Simulation summary

Within r²SCAN, wurtzite beryllium sulfide is found to have a mean atomic volume of 15 Å³ per atom.
Within r²SCAN, U<sub>2</sub>CaSrO<sub>8</sub> [R-3m] is found to have a mean atomic volume of 13 Å³ per atom.
Within r2SCAN+rVV10, CsHoCdTe3 [Cmcm] is found to have a mean atomic volume of 37 Å³ per atom. Measurements on it find a volume of 36.72 Å³/atom (293 K, diffraction).
Ga<sub>17</sub>Nb<sub>36</sub>C<sub>18</sub>P [P-6m2] was studied in r²SCAN, where its mean atomic volume equals 14 Å³ per atom.
Ta<sub>2</sub>La<sub>2</sub>O<sub>7</sub>Cl<sub>2</sub> [C2/m] was studied in r²SCAN, where its mean atomic volume equals 15 Å³ per atom.
Ca3Zr2O7 [Cmcm] was studied in r2SCAN+rVV10, where its mean atomic volume equals 14 Å³ per atom.
Ca<sub>3</sub>SrO<sub>4</sub> [Pm-3m] was studied in HSE06, where its mean atomic volume equals 15 Å³ per atom.
Within r2SCAN+rVV10, LaBN<sub>2</sub> [P-1] is found to have a mean atomic volume of 13 Å³ per atom. As measured, it has a volume of 12.64 Å³/atom (diffraction).
Cs2FeO4 [Pnma] was studied in r²SCAN, where its mean atomic volume equals 21 Å³ per atom.
Within r²SCAN, Zr2Ga [I4/mcm] is found to have a mean atomic volume of 20 Å³ per atom. Measurements on Zr2Ga (I4/mcm) find a volume of 20.39 Å³/atom (diffraction).
Within r²SCAN, Co32NiB31 [Pm] (no spin) is found to have a mean atomic volume of 8 Å³ per atom.
AlCuNi [P-3m1] was studied in r²SCAN, where its mean atomic volume equals 12 Å³ per atom.